Simulation summary

ScLa7 in P-6m2, #187 | PET-OMat-S (machine-learned potential) | GH: 8.28 GPa | E_VRH: 22.34 GPa | ω_max(Γ) of the simulation cell: 113.3 cm-1 | Poisson's ratio from the Hill-averaged bulk and shear moduli: 0.350 | longitudinal acoustic velocity (polycrystalline average): 2.462 km s⁻¹ | polycrystalline shear wave velocity: 1.184 km s⁻¹
MgZnSc2Al2O8 in Imm2 | rigid-ion Morse (force field) | GH: 79.33 GPa | E_VRH: 208.5 GPa | ω_max(Γ) of the simulation cell: 850.8 cm-1 | excess enthalpy over a mechanical mixture of F-43m MgZnAl4O8 and F-43m MgZnSc4O8: 62.41 meV per atom | Poisson's ratio from the Hill-averaged bulk and shear moduli: 0.314 | longitudinal acoustic velocity (polycrystalline average): 8.552 km s⁻¹
TiSc2SiO7 in Cm, #8 | GGA-PBE | GH: 57.11 GPa | E_VRH: 151.0 GPa | Poisson's ratio from the Hill-averaged bulk and shear moduli: 0.322 | longitudinal acoustic velocity (polycrystalline average): 8.082 km s⁻¹ | polycrystalline shear wave velocity: 4.144 km s⁻¹
Li2AgCd in F-43m | SevenNet-0 (machine-learned potential) | GH: 7.69 GPa | E_VRH: 21.63 GPa | elastic stiffness constant C11: 41.62 GPa | elastic stiffness constant C12: 36.62 GPa | elastic stiffness constant C44: 15.59 GPa | Poisson's ratio from the Hill-averaged bulk and shear moduli: 0.406
Cu2NiCo in Cm, #8 | PET-OMat-S (machine-learned potential) | GH: 70.60 GPa | E_VRH: 186.1 GPa | Poisson's ratio from the Hill-averaged bulk and shear moduli: 0.318
TaNbAsP in Imm2 | PET-OMat-S (machine-learned potential) | GH: 100.8 GPa | E_VRH: 254.9 GPa | Poisson's ratio from the Hill-averaged bulk and shear moduli: 0.265 | longitudinal acoustic velocity (polycrystalline average): 5.813 km s⁻¹ | polycrystalline shear wave velocity: 3.287 km s⁻¹ | Debye temperature (elastic): 424.1 K
Sn4Se3S5 in Cm | PET-OMat-S+D3(BJ) (machine-learned potential) | GH: 20.32 GPa | E_VRH: 51.15 GPa | Poisson's ratio from the Hill-averaged bulk and shear moduli: 0.259
Sn2SiGe3 in Cm, #8 | GFN1-xTB (tight binding) | GH: 25.35 GPa | E_VRH: 67.55 GPa | ω_max(Γ) of the simulation cell: 357.0 cm-1 | excess enthalpy over a mechanical mixture of Cm SnSi2 and Cm SnGe2: -60.93 meV per atom | Poisson's ratio from the Hill-averaged bulk and shear moduli: 0.332 | Vickers hardness HV from an empirical formula: 3.828 GPa
Ta7ZrC8 in P2/m, #10 | MACE-MPA-0 (machine-learned potential) | GH: 216.9 GPa | E_VRH: 544.3 GPa | Poisson's ratio from the Hill-averaged bulk and shear moduli: 0.255
ordered InP0.5As0.5 in Pmn2_1, #31 | GGA-PBEsol | GH: 28.59 GPa | E_VRH: 73.69 GPa
bcc Li | PET-OMAD-S (machine-learned potential) | GH: 3.24 GPa | E_VRH: 9.00 GPa | elastic stiffness constant C11: 13.54 GPa | elastic stiffness constant C12: 13.12 GPa | elastic stiffness constant C44: 9.83 GPa | Poisson's ratio from the Hill-averaged bulk and shear moduli: 0.387; vs observed: shear modulus = 4.2 GPa (β (bcc, A2)), Young's modulus = 11.7 GPa (bcc), C11 = 13.4 GPa (single crystal), C12 = 11.3 GPa (single crystal, 298 K), C44 = 8.89 GPa (bcc, single crystal, 298 K), Poisson's ratio = 0.36 (bcc, 298 K)
SnTiS4 in Imma, #74 | SevenNet-0 (machine-learned potential) | GH: 17.41 GPa | E_VRH: 45.03 GPa | Poisson's ratio from the Hill-averaged bulk and shear moduli: 0.293 | longitudinal acoustic velocity (polycrystalline average): 4.032 km s⁻¹ | polycrystalline shear wave velocity: 2.182 km s⁻¹ | Debye temperature (elastic): 257.5 K